| Formula | Space group | Case | Method | Remark | Result | experimental value |
|---|---|---|---|---|---|---|
| BaCuCrS3 | Cmcm | - | r2SCAN, at 300 K with vibrations | - | phonon-corrected volume V at 300 K from the r2SCAN meta-GGA 20.36 Å³ per atom | - |
| RbMg4BiAs2 | P4/mmm | - | r2SCAN | - | atomic volume 29 Å³ per atom | - |
| Si$_2$O$_3$(SO$_4$) | C2, No. 5 | - | HSE06 | - | atomic volume 15 Å³ per atom | - |
| Li4BaI5 | P4/nmm | - | r2SCAN | - | max. atomic moment 0.24 μB; magnetisation μ$_{0M}$ 0.04 T; magnetic energy difference ΔE = E$_{other}$ − E$_{FM}$ (lowest-energy other order) 0.0 meV per magnetic atom | - |
| K2CoPdF6 | R32 | - | r2SCAN+U | - | atomic volume 14 Å³ per atom | - |
| ordered TlBr$_{0.5}$Cl$_{0.5}$ | Pmn2$_1$, No. 31 | - | HSE06 | - | calculated minimum direct band gap 3.01 eV | - |
| Rb$_2$SiAs$_2$ | Ibam, No. 72 | - | PBE | - | ΔE$_f$ -0.5 eV per atom | - |
| Cu$_3$ScSe$_3$ | P$\bar{3}$1m, No. 162 | - | r2SCAN | - | ΔE$_f$ -0.8 eV per atom | - |
| infinite-layer CaCuO$_2$ | - | element: Cu | PBEsol+U+V (U and V by linear response) | - | maximum local magnetic moment (PBEsol+U+V) 0.61 μB | - |
| HfIrPt$_2$ | P4/mmm, No. 123 | - | r2SCAN | - | atomic volume 16 Å³ per atom | - |
| LiNbO3-type LiReO$_3$ | - | - | r2SCAN+rVV10 | - | net spin moment 0.0 μ_B/atom | - |
| KAu3Te2 | P-3m1 | - | r2SCAN+rVV10 | - | net spin moment 0.0 μ_B/atom | - |
| sodalite-type LaB$_3$C$_3$ | - | - | PBE | - | theoretical density 5.83 g/cm³; energy relative to competing phases 285 meV per atom; E$_{coh}$ per atom 6.74 eV per atom | - |
| Ti$_4$GaCN$_2$ | P6$_3$/mmc, No. 194 | - | r2SCAN | - | net spin moment 0.0 μ_B/atom | - |
| LiCaN | P4$_2$/mmc, No. 131 | - | r2SCAN | - | B$_0$ 70 GPa | - |
| CaHfPt$_2$Sb$_2$ | P$\bar{4}$m2, No. 115 | - | HSE06 | - | calculated minimum direct band gap 1.08 eV | - |
| CaFe$_2$F$_6$ | C2/m, No. 12 | - | r2SCAN+U | the magnetic order is undecided | max. atomic moment 3.48 μB; magnetisation μ$_{0M}$ 0.77 T; magnetic energy difference ΔE = E$_{other}$ − E$_{FM}$ (lowest-energy other order) 0.0 meV per magnetic atom | - |
| Li2SnSe3 | Cc | - | PBE | - | atomic volume 26 Å³ per atom | volume 25.08 Å³/atom (173 K, diffraction) |
| Rb$_3$Mo$_2$Br$_9$ | R3m, No. 160 | - | r2SCAN | - | max. atomic moment 1.93 μB; magnetisation μ$_{0M}$ 0.00 T | - |
| V2Re3Ru2Al3 | P4/mmm | - | r2SCAN | - | theoretical density 11.48 g/cm³; energy relative to competing phases 58 meV per atom; E$_{coh}$ per atom 6.04 eV per atom; density of states at the Fermi energy 0.44 per eV per atom | - |
| NaMnTe$_2$ | Pc, No. 7 | - | r2SCAN+rVV10 | - | theoretical density 4.60 g/cm³; E$_{coh}$ per atom 2.96 eV per atom; density of states at the Fermi energy 0.17 per eV per atom | NaMnTe2 (P3m1): density 4.068 g/cm³ (single crystal, X-ray density, single-crystal X-ray diffraction) |
| CuRhSe$_2$ | P$\bar{3}$m1, No. 164 | - | r2SCAN+rVV10 | - | atomic volume 17 Å³ per atom | - |
| Fe$_6$Co$_3$Sn$_7$ | R$\bar{3}$m, No. 166 | - | PBE | - | atomic volume 17 Å³ per atom | - |
| FeVO3(OH) | Cc | - | r2SCAN+U | - | max. atomic moment 3.92 μB | - |